DFT results

Q: What does DFT (PBE) give for KAs (P212121)?
A: The formation energy per atom is -0.46 eV per atom.
In the lab, it shows a formation enthalpy of -102.9 kJ/mol, or -0.5332 eV/atom (298 K).

Q: What does r2SCAN meta-GGA give for Tl2La2Ti3O10 (thallium lanthanum titanium oxide) (C2/m)?
A: The computed direct band gap is 2.60 eV.

Q: What does r2SCAN meta-GGA give for Th4Ni3Ir intermetallic (P21/m) (nonmagnetic calculation)?
A: The computed band-gap energy is 0.00 eV.

Task: estimate the r2SCAN meta-GGA result for RhAl2 intermetallic (Fm-3m).
Answer: incompressibility 136 GPa

Task: estimate the r2SCAN meta-GGA result for NaLi3MoO5 (sodium lithium molybdenum oxide) (P-1).
Answer: magnetic moment 0.00 Bohr magnetons per atom

Q: What does r2SCAN+rVV10 give for Tl4Ba3Se5 (thallium barium selenide) (R-3m)?
A: The magnetic moment is 0.00 Bohr magnetons per atom.

Q: What does DFT (PBEsol) give for LaRh3B2 (lanthanum rhodium boride) (P6/mmm)?
A: The V/N is 13.3 Å^3/atom.
Experimentally, LaRh3B2 (P6/mmm) has a volume of 13.63 Å³/atom (diffraction).

Task: estimate the r2SCAN+rVV10 result for spinel MgY2Se4.
Answer: crystallographic density D_x 4.42 g/cc, energy above the lowest-energy combination of other phases 7 meV/atom and cohesive energy per atom 5.02 eV per atom

Q: What does r2SCAN+rVV10 give for Tl4V2O7 (thallium vanadium oxide) (P-3m1)?
A: The shear modulus of elasticity is 17 GPa and the Young's modulus E is 46 GPa.

Task: estimate the DFT (PBEsol) result for Zr8H9 (zirconium hydride) (R32).
Answer: V/N 11.7 Å^3/atom

Q: What does r2SCAN meta-GGA give for K3LuF6 (potassium lutetium fluoride) (P21/c)?
A: The V/N is 18.1 Å^3/atom.

Task: estimate the r2SCAN+D4 result for AuPClF3 (P21/m).
Answer: E_latt 90.0 kJ/mol

Task: estimate the r2SCAN+U result for serrabrancaite (MnPO4·H2O).
Answer: V/N 9.9 Å^3/atom
Measurements on it find a volume of 9.76 Å³/atom (diffraction).

Task: estimate the r2SCAN+U result for Ba2Ni2O5 (barium nickel oxide) (P3m1).
Answer: maximum on-site magnetic moment 1.77 μB, magnetic polarization J 0.08 T and lowest energy among non-FM spin configurations, referenced to FM -133.4 meV per magnetic atom

Q: What does r2SCAN+U give for Lu2NiCoO6 (lutetium nickel cobalt oxide) (P21/c)?
A: The formation energy per atom is -2.53 eV per atom.

Task: estimate the r2SCAN meta-GGA result for KMgIr4ZnP2 (P4/mmm).
Answer: formation energy per atom -0.50 eV per atom

Task: estimate the r2SCAN+U result for V2NiTe2O10 (P-1).
Answer: V/N 11.9 Å^3/atom
Measurements on it find a volume of 11.92 Å³/atom (293 K, diffraction).

Q: What does r2SCAN+rVV10 give for Cu3O4 (copper oxide) (P21/c)?
A: The V/N is 9.9 Å^3/atom.

Q: What does vdW-DF3-opt2 give for TlOCl (Pmmn)?
A: The computed smallest direct bandgap minus fundamental bandgap of an isolated layer is 0.27 eV, the single-layer E_vac − E_VBM (E_vac − E_F for a metal) is 7.69 eV, the work function difference ΔΦ between the two faces of a free-standing layer is 0.00 eV, the computed E_g(monolayer) − E_g(bulk) is 0.39 eV and the net sheet magnetisation of a free-standing layer is 0 μB per nm².

Q: What does r2SCAN meta-GGA give for AlBeNa3Si2O8 (P21212)?
A: The V/N is 11.9 Å^3/atom.

Q: What does r2SCAN+rVV10 give for SnGe5Te3 (P3m1)?
A: The V/N is 27.5 Å^3/atom.

Task: estimate the r2SCAN+rVV10 result for Pb5S2I6 (C2/m).
Answer: crystallographic density D_x 6.65 g/cc, energy above the lowest-energy combination of other phases -5 meV/atom and cohesive energy per atom 3.06 eV per atom
Experiment gives it a density of 6.76 g/cm³ (monoclinic, calculated from X-ray cell).

Q: What does DFT (PBE) give for OsSbSe (P213)?
A: The crystallographic density D_x is 10.55 g/cc, the energy above the lowest-energy combination of other phases is 247 meV/atom, the cohesive energy per atom is 4.49 eV per atom and the density of states at the Fermi level is 1.17 per eV per atom.
Measurements on OsSbSe (arsenopyrite type, P21/c) find a density of 10.89 g/cm³ (298 K, X-ray density).

Q: What does PBEsol+DMFT at 600 K, paramagnetic give for FeSbO4 (I41md) (double counting: following, kelvin: 600)?
A: The band gap of the paramagnetic state from DMFT is 1.8 eV, the largest persistent on-site moment along one axis in the paramagnetic DMFT solution is 4.7 μB and the max. local √⟨m_z²⟩ (DMFT) is 4.74 μB.

Q: What does r2SCAN meta-GGA give for Lu2CdO4 (lutetium cadmium oxide) (Fd-3m)?
A: The crystallographic density D_x is 8.54 g/cc, the energy above the lowest-energy combination of other phases is 52 meV/atom and the cohesive energy per atom is 6.08 eV per atom.

Q: What does r2SCAN meta-GGA give for Sc2TiO2S2 (P63/mmc)?
A: The crystallographic density D_x is 3.93 g/cc.

Task: estimate the HSE06 hybrid DFT result for CsDyS2 (P63/mmc) (remark: 4f levels left out).
Answer: computed direct band gap 3.64 eV

Q: What does PBE force theorem give for hexagonal FeGe (transition: Néel)?
A: The θ_CW (magnetic force theorem) is 639 K, the spin-wave bandwidth (magnetic force theorem) is 389 meV and the speed of spin waves within the force-theorem approach is 19.2 km s⁻¹.
In the lab, FeGe (P6/mmm) shows a Curie-Weiss temperature of 220 K (CoSn type (B35)).

Task: estimate the DFT (PBE) result for MgScO4B (C2/m).
Answer: formation energy per atom -2.92 eV per atom

Task: estimate the r2SCAN meta-GGA result for Fr4Sn2S5 (francium tin sulfide) (Cm).
Answer: formation energy per atom -1.08 eV per atom

Task: estimate the r2SCAN+rVV10 result for WOCl2 (C2/m).
Answer: incompressibility 58 GPa

Q: What does DD-r2SCANH with spin-orbit coupling give for KSbF6 (Ccce)?
A: The offset of the lowest direct gap above the band gap computed with DD-r²SCANH is 0.02 eV.